{"formula": "MnPtPdNi", "sg": "Pmmm", "xc": "DFT-LDA", "volume [Å3/atom]": 12.8}
{"formula": "Hf₅CN₄", "sg": "R3̄m", "xc": "DFT (PBE)", "D(E) averaged from about 0.2 eV below to about 0.2 eV above EF [states/eV per atom]": 0.291}
{"formula": "W2SSe3", "case": "sheet", "xc": "DFT (PBE)", "remark": "doubtful", "ionization potential [eV]": 5.07}
{"formula": "ScBiAl2O6", "sg": "R3", "xc": "DFT (PBE)", "heat of formation [eV per atom]": -2.62}
{"formula": "Pb₂ZrNbO₆", "sg": "P4/mmm", "xc": "SevenNet-l3i5 (machine-learned potential)", "Hill shear modulus [GPa]": 57.91, "modulus of elasticity (Hill average) [GPa]": 154.2, "c11 [GPa]": 226.4, "c12 [GPa]": 146.0, "c13 [GPa]": 86.04, "c33 [GPa]": 280.1}
{"formula": "6R-lead(II) iodide", "sg": "R3̄m", "xc": "DFT-LDA", "remark": "without LO-TO splitting", "highest phonon wavenumber at q = 0 (without LO–TO splitting) [cm^-1]": 117, "measured": "PbI2 (layered hexagonal, P-3m1): highest zone-centre phonon 94.1 cm⁻¹ (film, 300 K, Raman)"}
{"formula": "GdCuSn", "sg": "P6₃mc", "case": "+2% uniaxial deformation along [11̄00], cell otherwise fixed", "xc": "MACE-MPA-0 (machine-learned potential)", "energy difference ΔE with respect to the unstrained lattice [meV per atom]": 3.924, "longitudinal stress in uniaxial tension (+) or compression (−) [GPa]": 2.746}
{"formula": "Hf3WO8", "sg": "Amm2", "xc": "PET-OMat-S (machine-learned potential)", "remark": "without LO-TO splitting", "highest phonon wavenumber at q = 0 (without LO–TO splitting) [cm^-1]": 651}